Computed values

[TM] ordered In0.2Ga0.4Al0.4P (C222, #21): hole effective mass (harmonic mean over directions) = 0.312 m_0
[r²SCAN] Cs2MoBr5I (I4mm): DOS within ~0.2 eV of E_F = 0.629 states/eV per atom, spin polarisation near the Fermi level = 100 %, highest spin moment of any atom = 1.802 Bohr magnetons
[rev-vdW-DF2] ordered CrS1.5Se0.5 (P3m1, #156): V/N = 16.8 A^3/atom
[PET-MAD-S 1.6 (machine-learned potential)] Ga7As3Sb4 (R3, #146) (remark: without LO-TO splitting): highest phonon wavenumber at q = 0 (without LO–TO splitting) = 249 1/cm
[WC] wurtzite InN (P63mc): ΔE_f = 0.01 eV per atom; vs measured: formation enthalpy = -4.8 kcal/mol (298 K)
[r²SCAN] TaGeW2Si2 (Amm2, #38), at 10 GPa: distance from germanium to the furthest atom in its first coordination sphere = 3.311 Å, relative volume variation = -4.367 %
[BEEF-vdW] 1T-Nb2CS2 (P-3m1), at 1.5 GPa: V/N = 16.1 A^3/atom; vs measured: Nb2CS2 (P-3m1) at ambient pressure: volume = 15.82 Å³/atom (diffraction)
[PET-OMAD-S (machine-learned potential)] ordered WSi1.5Ge0.5 (Amm2, #38): V/N = 13.9 A^3/atom
[GGA-PBEsol] Nb2TiO6 (C2/c): ΔE_f = -2.80 eV per atom
[r²SCAN] Nb2Au (C2/m): DOS within ~0.2 eV of E_F = 0.865 states/eV per atom, Voigt–Reuss–Hill shear modulus = 52.26 GPa, Young's modulus (Voigt–Reuss–Hill average) = 142.6 GPa, Poisson's ratio ν_H in the Hill approximation = 0.365, polycrystalline longitudinal sound velocity = 4.543 km/s, v_t (polycrystal) = 2.097 km/s
[SOGGA] BaYPdNiO5 (P4mm, #99), at 2.5 GPa: V/N = 12.3 A^3/atom
[rVV10] C10H8BrN3O2 (P21/m): ΔE_f = -0.10 eV per atom
[r²SCAN+SOC] ZrPd5Ga (P4/mmm, #123), -2% uniaxial strain along [001] (remark: doubtful): strain energy = 2.305 meV per atom
[MEAM (force field)] CoCu11 (C2/m, #12), +3% biaxial strain in the (010) plane: strain energy = 15.94 meV per atom, average in-plane stress (tensile positive) = 7.003 GPa
[HSE] Mg8Pt4Pd2ZnIn (P2/m, #10): computed VBM–CBM gap = 0.00 eV
[r²SCAN] MoCo5 (Cmmm, #65), -1.5% biaxial strain in the (100) plane: V/N = 11.2 A^3/atom